Computed values

1. PtAu<sub>3</sub> (No. 12), (001) in-plane biaxial strain of -1.2%: EAM (force field) (remark: without LO-TO splitting) top optical phonon 136 cm⁻¹
2. antifluorite lithium telluride, -1.5% biaxial (001) strain at constant perpendicular cell length: PBEsol static permittivity 8.0
3. La<sub>2</sub>PdIrIn<sub>4</sub> (No. 38): PBEsol energy of formation -0.64 eV per atom
4. calcium fluoride (CaF<sub>2</sub>) (No. 225): HSE06 volume 13.7 Å³ per atom [measured: volume = 13.59 Å³/atom (diffraction)]
5. CaTiPt<sub>2</sub>Al (No. 119): PBEsol elastic constant C33 198.9 GPa, elastic constant C44 34.82 GPa, Drude plasma energy (mean over directions) 3.275 eV, Drude plasma energy (in the basal plane) 3.521 eV, Drude plasma energy (along c) 2.718 eV, resistivity times mean free path, ρλ (mean over directions) 14.33 10⁻¹⁶ Ω m²
6. LaScNi2Sn2 (P-3m1): PET-OMAD-S (machine-learned potential) (remark: without LO-TO splitting) top optical phonon 221 cm⁻¹
7. BiSb<sub>5</sub>O<sub>8</sub>S (No. 1): HSE06 (remark: doubtful: it includes the strain energy of another functional's geometry) energy of mixing from Bi6O8S and Sb6O8S in the R-3 structure -10.64 meV/atom
8. CaZn<sub>5</sub>O<sub>6</sub> (No. 21): rigid-ion Morse (force field) lowest optical phonon at the zone centre (negative if imaginary) 119.9 cm⁻¹